DFT results

WC predicts that substitutional niobium on the titanium site ($\mathrm{Nb_{Ti}}$) in pyrochlore La$_2$Ti$_2$O$_7$ (#227) (1 out of 8) (remark: doubtful: the moment doesn't fit the electron count, so bands are partly filled on this k-mesh) has a net spin moment of the cell of 0.865 μB and a largest spin moment on one atom of 0.359 μB.
HSE06@PBE predicts that substitutional zirconium on the lead site ($\mathrm{Zr_{Pb}}$) (site 2 of 2) in lithium bismuth lead oxide LiBiPb$_2$O$_6$ (#146) (1 out of 6) has a theoretical widest gap near the Fermi level of 1.702 eV and a theoretical gap between filled and empty levels of 1.702 eV.
DFT (PBE) gives In$_4$As$_2$NSb (#6) a density of 5.752 g/cm³, a mean distance to the nearest neighbour of 2.458 Å, a lattice constant a of 5.963 Å, a lattice constant b of 4.208 Å, a lattice constant c of 8.570 Å and a β of the conventional cell of 90.38 °.
SCAN gives neutral palladium on the silicon site ($\mathrm{Pd_{Si}}$) (next to 2 Ni, 2 Pd and 5 Ru) in ruthenium palladium nickel silicide Ru$_4$PdNi$_3$Si$_4$ (#6) (pure-element reservoirs, 24-atom supercell) (remark: doubtful: it includes the strain energy of another functional's geometry) a formation energy of 2.85 eV.
PBE0@PBE gives ordered Cd$_{0.25}$Zn$_{0.75}$S$_{0.5}$Te$_{0.5}$ (#35) a theoretical band gap of 2.14 eV.
DFT (PBEsol) predicts that the (110) surface of AgSe (F-43m) (10.3 Å film) has a work function of 5.81 eV.
PBE+D4 predicts that the ordered Ga$_{0.6}$Al$_{0.4}$P(010) surface (#8) (5.7 Å thin film) has an electron affinity of 5.10 eV.
PET-OMat-S (machine-learned potential) gives the ThCr2Si2-type BaNi$_2$As$_2$(101) surface (3.8 Å thin film) a surface energy of 0.55 J/m².
DFT (PBEsol) gives a thin (111)-oriented layer of Sc-Ir compound ScIr$_3$ (t ≈ 9 Å, outermost Sc atoms replaced with Li) a theoretical band gap of 0.00 eV.
TPSS predicts that a neutral vacant selenium site ($\mathrm{Va_{Se}}$) (site 5 of 5) in ordered NbWSe$_{2.5}$Te$_{1.5}$ (#156) (pure-element reservoirs, 36-atom supercell) (remark: doubtful: it includes the strain energy of another functional's geometry) has a formation energy of 2.68 eV.
LAK predicts that Si8GeCSn6 (Cm) (remark: doubtful: it includes the strain energy of another functional's geometry) has a formation energy of 0.38 eV per atom.
DFT (PBE) predicts that a Fe_Mn center in rhodochrosite (MnCO3) (substituted fraction x = 1/8) has a lattice constant a of 4.796 Å, a lattice constant c of 15.71 Å, a mean distance from the doped site to its 6 nearest neighbours of 2.170 Å and a change in volume per atom of -0.744 %.
DFT (PBEsol) gives Hf$_5$NbC$_2$N$_4$ (#164) a density of states within about 0.4 eV of the Fermi level of 0.289 states/eV per atom.
DFT (PBEsol) gives the 2H-CuAlO$_2$(11$\bar{2}$0) surface (4.3 Å thin film) an electron affinity of 3.33 eV.
DFT (PBE) predicts that a neutral Mo-on-Ti antisite (site 3 of 3) in Ti3MoN2 (Imm2) (under -3% of biaxial strain in the (001) plane ({001} on the underlying tetragonal axes), 30-atom cell, from the pure elements) has a formation energy of 1.70 eV.
PET-OMat-S (machine-learned potential) predicts that a neutral vacant nickel site ($\mathrm{Va_{Ni}}$) in titanium nickel germanide TiNiGe (#62) (pure-element reservoirs, 24-atom supercell) has a formation energy of 1.42 eV.
vdW-DF-cx predicts that the ordered Al$_{0.75}$In$_{0.25}$N(010) surface (#8) (4.8 Å thin film) has an ionization potential of 5.19 eV.
r2SCAN meta-GGA gives Ni$_4$TiSiO$_8$ (#216) a largest spin moment on one atom of 1.625 μB.
MACE-MPA-0 (machine-learned potential) predicts that Sc3BiO6 (R3) has a shear modulus (Hill average) of 64.00 GPa, a Young's modulus (Hill average) of 167.5 GPa, an elastic constant C11 of 248.6 GPa, an elastic constant C12 of 124.3 GPa, an elastic constant C13 of 92.10 GPa and an elastic constant C33 of 208.1 GPa.
r2SCAN meta-GGA gives a neutral Ti vacancy in ZrTiHf2C2N2 (P4/mmm) (32-atom cell, from the pure elements) a formation energy of 4.15 eV.
DFT-LDA gives substitutional germanium on the arsenic site ($\mathrm{Ge_{As}}$) (site 1 of 4) in ordered InP$_{0.2}$As$_{0.8}$ (#8) (1 out of 12) (remark: doubtful: it includes the strain energy of another functional's geometry) a substitution energy of 1.11 eV.
DFT (PBE) predicts that the ordered Cd$_{0.2}$Zn$_{0.8}$S(100) surface (#119) (7.8 Å thin film) has an ionization potential of 5.96 eV.
HSE06 hybrid DFT predicts that the (11$\bar{2}$0) face of sodium bismuth sulfide NaBiS$_2$ (#166) (8.1 Å thin film) has an electron affinity of 2.69 eV.
DFT (PBE) gives the (11$\bar{2}$0) face of gold silver iodide AuAgI$_2$ (#160) (9.1 Å thin film) (remark: doubtful: the cells may differ in a second way, such as a distortion that only some of them made, so their differences needn't come from the stated change) a theoretical band gap of 1.89 eV.
DFT (PBEsol) predicts that FeCoSi4 (R-3m) has a lattice constant a of 3.780 Å, a lattice constant c of 18.49 Å, a density of 4.945 g/cm³, a mean distance to the nearest neighbour of 2.312 Å and a shortest distance between two atoms of 2.312 Å.
DFT-LDA gives the (11-20) surface of PbSi9 (R3m) (7.9 Å film) a density of states at the Fermi level of 0.266 states/eV per atom.
r2SCAN meta-GGA predicts that the (100) surface of NbNi3 (Pmmn) (4.2 Å film) has a mean distance to the nearest neighbour of 2.429 Å, a distance between the film's outermost nuclei of 2.082 Å and a shortest distance between two atoms of 2.409 Å.
PET-OMAD-S (machine-learned potential) predicts that the tungsten molybdenum silicide WMo$_2$Si$_6$ (#21) has a bulk modulus of 206 GPa.
PBE+D3(BJ) gives a two-dimensional (2D) nanosheet of Bi$_2$SeTe$_2$ (#160) (2-layer stack) a mean distance to the nearest neighbour of 3.018 Å, a height between the outermost atoms of 17.32 Å and a mean spacing of the layers of 9.905 Å.
r2SCAN+rVV10 predicts that the ordered Sc$_{0.25}$Al$_{0.75}$N(11$\bar{2}$0) surface (#156) (8.0 Å thin film) has an electron affinity of 2.23 eV.
HSE06@PBE gives the (010) face of tantalum oxide Ta$_2$O$_5$ (#65) (6.6 Å thin film) a theoretical smallest direct gap of 4.801 eV. As measured, bulk Ta2O5 (Amm2) has a band gap of 4.0 eV (powder, diffuse reflectance).
DFT (PBEsol) predicts that the face-centered cubic Hf(110) surface (4.7 Å thin film) has a density of states within about 0.2 eV of the Fermi level of 1.422 states/eV per atom.